First-principles data

compound	symmetry	case	method	remark	result	observed
Cu7Cd	Fm-3m	at 5 GPa	DFT-HSE06	-	DOS within ~0.2 eV of EF 0.226 states/eV per atom	-
gamma-FeSi₂	-	[110]–[001] shear strain: +1.5%	PET-OMat-S (machine-learned potential)	-	ΔE vs. the undeformed cell 0.587 meV atom⁻¹; shear stress 0.930 GPa	-
InAl₂GaAs₂P₂	Cm, No. 8	-	DFT-HSE06	-	calculated energy gap 1.69 eV	-
Rh2CoPb	I4/mmm	-	MVS	-	DOS within ~0.2 eV of EF 1.064 states/eV per atom; mean Fermi velocity ⟨vF⟩ 2.555 10⁵ m/s; DOS spin polarization near EF -69.80 %; maximum local spin moment 2.102 Bohr magnetons	-
As4Se5	P21/m	-	rev-vdW-DF2	-	average volume per atom 27.1 Å³ per atom	-
GaInPAs	Ima2, No. 46	-	MACE-MPA-0 (machine-learned potential)	-	formation energy per atom -0.29 eV per atom	-
CsTlTaCl₆	P3m1, No. 156	-	r2SCAN-L	-	average volume per atom 28.3 Å³ per atom	-
2H-TaS₂	-	-	r2SCAN+rVV10	-	average volume per atom 19.7 Å³ per atom	volume = 19.18 Å³/atom (diffraction)
VS2H	R3m	+2% uniaxial strain along [1-100]	HSE06+D3	-	lattice parameter a 3.132 Å; unit-cell edge length c 18.90 Å; volumetric mass density 3.649 g cm⁻³; mean nearest-neighbour (NN) spacing 2.071 Å; shortest center-to-vertex distance in the V coordination polyhedron 1.785 Å; first-shell V bond distance (max.) 1.819 Å	-
Fr₂Ni₂Br₃Cl₃	R3̄m, No. 166	-	PBEsol+SOC	-	total magnetic moment per atom 0.11 μB per atom	-
Co₂NiIn₂	R3m, No. 160	-	DFT-PBEsol	-	formation energy per atom 0.18 eV per atom	-
Na₄Y₂ScInS₈	C2/m, No. 12	-	DFT-PBEsol	-	hole eff. mass (directional harmonic avg.) 0.506 m₀	-
SrAsP₂	P1̄, No. 2	lattice parameters set to BaAsP₂ values	PET-OMAD-S (machine-learned potential)	-	VRH shear modulus G 18.10 GPa; polycrystalline Young's modulus (Hill) 44.79 GPa; polycrystalline Poisson's ratio ν (Hill average) 0.238; longitudinal wave speed cL in a polycrystal 3.755 km s⁻¹; transverse wave speed cT in a polycrystalline solid 2.203 km s⁻¹; elastic Debye temperature θD 248.7 K	-
AgMnTiSe4	C2/m	on the lattice of AgMnTiS4	DFT-r2SCAN	-	DOS within ~0.4 eV of EF 0.338 states/eV per atom; maximum local spin moment 3.648 Bohr magnetons	-
InGaAl₃Sb₅	R3m, No. 160	-3% biaxial strain parallel to (0001)	DFT-PBEsol	doubtful: the gap is so narrow that the bands may be inverted	average electron effective mass 0.05 m₀	-
BaTiS₄	C2/c, No. 15	+2% biaxial (100) strain at constant perpendicular cell length	DFT-r2SCAN	doubtful	hole eff. mass (directional harmonic avg.) 1.217 m₀	-